DFT results

According to PBE, MgCdZnO$_{3}$ in P3m1, trigonal (ε_[0001] = +3%, uniaxial) has an E(ε) − E(0) of 6.174 meV atom⁻¹ and a σ (uniaxial, tension positive) of 5.047 GPa.
According to PBE+U, Cu$_{4}$FeF$_{7}$ in F-43m, cubic has a highest spin moment of any atom of 4.300 μ_B.
According to AM05, GaAlP$_{2}$ in Cm, monoclinic (Cm ordering, 50% unlike pairs) (remark: doubtful: it includes the strain energy of another functional's geometry) has an energy relative to the Cm ordering with 44% unlike pairs of 0.348 meV atom⁻¹.
According to PET-OMAD-S+D3(BJ) (machine-learned potential), α-cristobalite-like carbon dioxide (ε_[001] = +1%, uniaxial) has a volume per atom of 7.5 Å3/atom. When unstrained CO2 (Pa-3) is measured, the volume is 14.82 Å³/atom (150 K, diffraction).
According to PBE+D3(BJ), Cs3BrI2 in C2/m has a lowest zone-centre optic mode frequency (negative when imaginary) of 36.17 cm^-1.
According to rigid-ion Morse (force field), ZrSi3O8 in P3 (+0.8% uniaxial strain along [0001]) has a volume per atom of 19.0 Å3/atom.
At the HSE06@PBE level, SiGe$_{2}$N$_{4}$ in I-42d, tetragonal shows a theoretical bandgap of 4.12 eV.
According to SevenNet-0 (machine-learned potential), HfTa$_{2}$Nb$_{2}$N$_{5}$ in I4mm, tetragonal (biaxially strained by +1.5% in the (001) plane) has an E(ε) − E(0) of 7.221 meV atom⁻¹ and an average of the two in-plane principal stresses (tension taken as positive) of 6.495 GPa.